Simulation summary

Within r2SCAN, Nb$_{6}$AlGaC$_{2}$ (space group Amm2, #38) (+1% biaxial strain in the (010) plane) is found to have a lattice constant a of 8.552 Å, a length of lattice vector b of 3.229 Å, a c-axis lattice parameter of 10.92 Å, a mass per unit volume of 7.469 g/cm³, a mean nearest-neighbour distance of 2.298 Å and a shortest center-to-vertex distance in the Nb coordination polyhedron of 2.196 Å.
Rh$_{3}$P$_{2}$ (space group P$\bar{4}$m2, #115) was studied in r2SCAN, where its lattice constant a equals 3.345 Å, its c-axis lattice parameter equals 6.204 Å, its mass per unit volume equals 8.867 g/cm³ and its mean nearest-neighbour distance equals 2.316 Å.
CrFe$_{3}$ (space group Pm$\bar{3}$n, #223) was studied in r2SCAN (remark: doubtful), where its lattice constant a equals 4.598 Å, its mass per unit volume equals 7.498 g/cm³ and its mean nearest-neighbour distance equals 2.367 Å.
Within r2SCAN, V$_{2}$RhPt (space group Cmmm, #65) is found to have a lattice constant a of 5.405 Å, a length of lattice vector b of 7.536 Å, a c-axis lattice parameter of 2.698 Å, a mass per unit volume of 12.09 g/cm³ and a mean nearest-neighbour distance of 2.682 Å.
As measured, C14H10 (P21) has a = 8.472, b = 6.166, c = 9.467 Å (on the paper's own axes). phenanthrene (C$_{14}$H$_{10}$) (at 1 GPa) was studied in r2SCAN+D3(BJ), where its lattice constant a equals 8.109 Å, its length of lattice vector b equals 5.754 Å, its mass per unit volume equals 1.405 g/cm³, its mean nearest-neighbour distance equals 1.136 Å, its shortest center-to-vertex distance in the H coordination polyhedron equals 1.079 Å and its maximum distance from H to its first-shell neighbors equals 1.084 Å.
Within r2SCAN, ScCo$_{2}$C (space group P6$_{2}$22, #180) is found to have a lattice constant a of 4.706 Å, a c-axis lattice parameter of 7.046 Å, a mass per unit volume of 6.444 g/cm³, a mean nearest-neighbour distance of 2.051 Å, a shortest center-to-vertex distance in the C coordination polyhedron of 1.858 Å and a maximum distance from C to its first-shell neighbors of 1.858 Å.
In the lab, Ti (P6/mmm) shows a = 4.625, c = 2.813 Å (ω, hexagonal, 298 K). In the lab, Ti (P63/mmc) shows a density of 4.5 g/cm³ (wire). Within r2SCAN, titanium (Ti) (space group P6/mmm, #191) is found to have a lattice constant a of 4.571 Å, a c-axis lattice parameter of 2.825 Å, a mass per unit volume of 4.667 g/cm³ and a mean nearest-neighbour distance of 2.701 Å.
Within r2SCAN, Hf$_{5}$TaVC$_{3}$ (space group P3m1, #156) (at 3 GPa) is found to have a lattice constant a of 3.189 Å, a c-axis lattice parameter of 17.86 Å, a mass per unit volume of 12.25 g/cm³, a mean nearest-neighbour distance of 2.324 Å, a shortest center-to-vertex distance in the C coordination polyhedron of 2.157 Å and a maximum distance from C to its first-shell neighbors of 2.312 Å.
Within PBEsol, CsRbZn$_{2}$SbP (space group P$\bar{3}$m1, #164) is found to have a lattice constant a of 4.334 Å, a c-axis lattice parameter of 22.54 Å, a mass per unit volume of 4.548 g/cm³ and a mean nearest-neighbour distance of 2.907 Å.
As measured, ScNiGe (Pnma) has a = 6.456 Å (Guinier powder X-ray diffraction, on the paper's own axes). Within PBE, ScNiGe (space group Pnma) is found to have a lattice constant a of 6.478 Å, a length of lattice vector b of 4.098 Å and a c-axis lattice parameter of 7.082 Å.
Within r2SCAN, OsBi$_{6}$O$_{12}$ (space group R$\bar{3}$, #148) (at 12 GPa) is found to have a lattice constant a of 9.993 Å, a c-axis lattice parameter of 9.073 Å, a mass per unit volume of 10.39 g/cm³, a mean nearest-neighbour distance of 2.083 Å, a shortest center-to-vertex distance in the Os coordination polyhedron of 1.928 Å and a maximum distance from Os to its first-shell neighbors of 1.928 Å.
In experiments on Sb (R-3m), a = 4.31 Å (trigonal) and the density is 6.68 g/cm³ (grey, 293 K). Within r2SCAN+D3(BJ), rhombohedral antimony (space group R$\bar{3}$m, #166) is found to have a lattice constant a of 4.331 Å, a c-axis lattice parameter of 11.25 Å, a mass per unit volume of 6.637 g/cm³, a mean nearest-neighbour distance of 2.918 Å, a shortest center-to-vertex distance in the Sb coordination polyhedron of 2.918 Å and a maximum distance from Sb to its first-shell neighbors of 2.918 Å.
Ga$_{6}$Al$_{2}$P$_{5}$Sb$_{3}$ (space group R3m, #160) (-1.6% biaxial strain in the (11-20) plane) was studied in r2SCAN, where its lattice constant a equals 4.004 Å, its c-axis lattice parameter equals 78.32 Å, its mass per unit volume equals 4.488 g/cm³, its mean nearest-neighbour distance equals 2.389 Å, its shortest center-to-vertex distance in the P coordination polyhedron equals 2.325 Å and its maximum distance from P to its first-shell neighbors equals 2.439 Å.
Hg3Zn5S6Se2 (space group P3m1) (+0.8% biaxial strain in the (0001) plane) was studied in r2SCAN, where its lattice constant a equals 3.991 Å, its c-axis lattice parameter equals 26.48 Å, its mass per unit volume equals 5.814 g/cm³, its mean nearest-neighbour distance equals 2.409 Å, its shortest center-to-vertex distance in the Se coordination polyhedron equals 2.439 Å and its maximum distance from Se to its first-shell neighbors equals 2.624 Å.
NbRu$_{2}$Al (space group P4/mmm, #123) was studied in r2SCAN, where its lattice constant a equals 3.101 Å, its c-axis lattice parameter equals 6.070 Å, its mass per unit volume equals 9.162 g/cm³, its mean nearest-neighbour distance equals 2.658 Å, its shortest center-to-vertex distance in the Al coordination polyhedron equals 2.649 Å and its maximum distance from Al to its first-shell neighbors equals 2.649 Å.
Within r2SCAN, Rh$_{2}$In$_{2}$Sn (space group P$\bar{3}$m1, #164) is found to have a lattice constant a of 4.456 Å, a c-axis lattice parameter of 5.559 Å, a mass per unit volume of 9.628 g/cm³ and a mean nearest-neighbour distance of 2.719 Å.
Within PBEsol, RuPtCoAl$_{3}$ (space group P4mm, #99) is found to have a lattice constant a of 2.987 Å, a c-axis lattice parameter of 8.680 Å, a mass per unit volume of 9.347 g/cm³, a mean nearest-neighbour distance of 2.524 Å, a shortest center-to-vertex distance in the Co coordination polyhedron of 2.469 Å and a maximum distance from Co to its first-shell neighbors of 2.987 Å.
InYAl$_{2}$N$_{4}$ (space group P3m1, #156) (-3% biaxial strain in the (0001) plane) was studied in PBEsol, where its lattice constant a equals 3.269 Å, its c-axis lattice parameter equals 11.17 Å, its mass per unit volume equals 5.036 g/cm³, its mean nearest-neighbour distance equals 1.973 Å, its shortest center-to-vertex distance in the Y coordination polyhedron equals 2.123 Å and its maximum distance from Y to its first-shell neighbors equals 2.261 Å.
Sr$_{2}$Rh$_{2}$GeSi (space group P4mm, #99) (-1% biaxial strain in the (001) plane) was studied in r2SCAN, where its lattice constant a equals 4.068 Å, its c-axis lattice parameter equals 9.052 Å, its mass per unit volume equals 5.342 g/cm³, its mean nearest-neighbour distance equals 2.665 Å, its shortest center-to-vertex distance in the Rh coordination polyhedron equals 2.356 Å and its maximum distance from Rh to its first-shell neighbors equals 2.455 Å.
Within PBEsol, GdCuO$_{3}$ (space group R$\bar{3}$c, #167) is found to have a lattice constant a of 5.435 Å, a c-axis lattice parameter of 12.52 Å, a mass per unit volume of 8.358 g/cm³ and a mean nearest-neighbour distance of 2.004 Å.
Within r2SCAN, Ru$_{5}$Co$_{7}$ (space group P3m1, #156) is found to have a lattice constant a of 2.623 Å, a c-axis lattice parameter of 24.42 Å, a mass per unit volume of 10.48 g/cm³ and a mean nearest-neighbour distance of 2.518 Å.
When InNbO4 (P2/c) is measured, a = 4.836, b = 5.771, c = 5.144 Å (powder X-ray diffraction, on the paper's own axes). Within HSE06, wolframite indium niobate (+1% biaxial strain in the (001) plane) is found to have a lattice constant a of 4.896 Å, a length of lattice vector b of 5.848 Å, a c-axis lattice parameter of 5.097 Å, a mass per unit volume of 6.186 g/cm³, a mean nearest-neighbour distance of 1.948 Å and a shortest center-to-vertex distance in the O coordination polyhedron of 1.877 Å.
Zr$_{2}$TiBi (space group Cmcm, #63) (-1.5% uniaxial strain along [001]) was studied in PBEsol, where its lattice constant a equals 3.958 Å, its length of lattice vector b equals 20.12 Å, its c-axis lattice parameter equals 4.364 Å, its mass per unit volume equals 8.398 g/cm³, its mean nearest-neighbour distance equals 2.889 Å and its shortest center-to-vertex distance in the Zr coordination polyhedron equals 2.956 Å.
In the lab, AgAuS (petrovskaite) shows a density of 9.44 g/cm³ (X-ray density). AgAuS (space group Ima2, #46) was studied in r2SCAN+D3(BJ), where its lattice constant a equals 8.095 Å, its length of lattice vector b equals 8.014 Å, its c-axis lattice parameter equals 8.218 Å, its mass per unit volume equals 8.395 g/cm³ and its mean nearest-neighbour distance equals 2.384 Å.
Within HSE06, Na$_{2}$SnBrI$_{3}$ (space group I4mm, #107) (at 3 GPa) is found to have a lattice constant a of 5.909 Å, a c-axis lattice parameter of 14.85 Å, a mass per unit volume of 4.005 g/cm³, a mean nearest-neighbour distance of 2.800 Å, a shortest center-to-vertex distance in the Sn coordination polyhedron of 2.750 Å and a maximum distance from Sn to its first-shell neighbors of 3.057 Å.
Within PBEsol, Ga$_{2}$AlSb$_{3}$ (space group F222, #22) is found to have a lattice constant a of 3.081 Å, a length of lattice vector b of 7.700 Å, a c-axis lattice parameter of 23.14 Å, a mass per unit volume of 6.433 g/cm³ and a mean nearest-neighbour distance of 2.816 Å.
ordered BBr$_{1.5}$I$_{1.5}$ (space group Pm, #6) was studied in HSE06+D3, where its lattice constant a equals 6.893 Å, its length of lattice vector b equals 7.533 Å, its c-axis lattice parameter equals 7.065 Å, its mass per unit volume equals 3.333 g/cm³, its mean nearest-neighbour distance equals 1.976 Å and its cell angle beta (conventional cell) equals 119.3 °.
Zr$_{2}$TiS$_{4}$Se$_{2}$ (space group Cm, #8) was studied in r2SCAN+D3(BJ), where its lattice constant a equals 18.85 Å, its length of lattice vector b equals 3.631 Å, its c-axis lattice parameter equals 5.908 Å, its mass per unit volume equals 4.242 g/cm³, its mean nearest-neighbour distance equals 2.516 Å and its cell angle beta (conventional cell) equals 90.24 °.
Within r2SCAN, Ni3Cu2Zn3 (space group Immm) is found to have a lattice constant a of 2.773 Å, a length of lattice vector b of 4.079 Å, a c-axis lattice parameter of 16.43 Å, a mass per unit volume of 8.922 g/cm³ and a mean nearest-neighbour distance of 2.459 Å.
Within r2SCAN, SrCu$_{2}$TiS$_{4}$ (space group I222, #23) (at 3 GPa) is found to have a lattice constant a of 6.027 Å, a length of lattice vector b of 6.839 Å, a c-axis lattice parameter of 7.707 Å, a mass per unit volume of 4.086 g/cm³, a mean nearest-neighbour distance of 2.318 Å and a Sr-site bond length averaged over the 8 nearest neighbours of 3.075 Å.
Mn$_{3}$FePd$_{4}$ (space group P2/m, #10) (-0.5% biaxial strain in the (001) plane) was studied in PBEsol, where its lattice constant a equals 4.477 Å, its length of lattice vector b equals 2.830 Å, its c-axis lattice parameter equals 9.011 Å, its mass per unit volume equals 9.607 g/cm³, its mean nearest-neighbour distance equals 2.641 Å and its shortest center-to-vertex distance in the Pd coordination polyhedron equals 2.634 Å.
SmV$_{2}$Fe$_{5}$Co$_{5}$ (space group Imm2, #44) was studied in PBE, where its lattice constant a equals 4.651 Å, its length of lattice vector b equals 8.433 Å and its c-axis lattice parameter equals 8.441 Å.